With DFT-PBEsol, we obtain for HgPb4Rh in I422, tetragonal (-0.75% axial strain in the [100] direction) a density of states within about 0.2 eV of the Fermi energy of 0.580 states/eV per atom.
Calculations on CsRbTiCl6 in F-43m (on the lattice of CsRbZrCl6) with hybrid DFT (HSE06) yield a calculated smallest valence-to-conduction band gap at the same k-point of 3.635 eV.
With DFT-PBEsol, we obtain for Mg3CdZn2Te6 in P3m1 a calculated bandgap of 1.10 eV.
Calculations on Al2BaHfO6 in R32, rhombohedral (external pressure of 6 GPa) with DFT-PBE yield a V/N of 10.8 A^3/atom.
Calculations on Ba2ZrTiO6 in Fm-3m with DFT-PBE (remark: without LO-TO splitting) yield a highest optical phonon frequency at Γ of 748 cm-1.
Calculations on ordered KTa0.5Nb0.5O3 in P4/mmm, tetragonal (ε_biax = +2% in the (001) plane) with DFT-PBE yield a V/N of 13.4 A^3/atom.
Calculations on CrMo3N4 in C2/m, monoclinic with AM05 (remark: doubtful: it includes the strain energy of another functional's geometry) yield a heat of formation of -0.74 eV atom⁻¹.
With DFT-PBE, we obtain for NaCl-type BiY a density ρ of 7.797 g cm⁻³, a nearest-neighbor distance averaged over all atoms of 3.166 Å, a unit cell dimension a of 6.331 Å and an average Bi-site bond length (6 nearest neighbors) of 3.166 Å. In the lab, BiY (Fm-3m) shows a = 6.261 Å.
Calculations on CHf2N3Ti2 in Pmm2, orthorhombic (ε_biax = +1.5% in the (010) plane) with PET-OMAD-S (machine-learned potential) yield a V/N of 10.8 A^3/atom.
Calculations on Y3Cu2 in P63/m (+1% biaxial strain in the (11-20) plane) with DFT-PBEsol yield a V/N of 23.2 A^3/atom.
Calculations on ordered Sn0.5Ge0.25Si0.25N in Pmc21, orthorhombic with PET-OMat-S (machine-learned potential) yield a softest optical mode frequency at q = 0 (negative if unstable) of 57.87 cm-1.
With DFT-PBEsol, we obtain for Mg2LaPO2 in I4/mmm a V/N of 16.3 A^3/atom.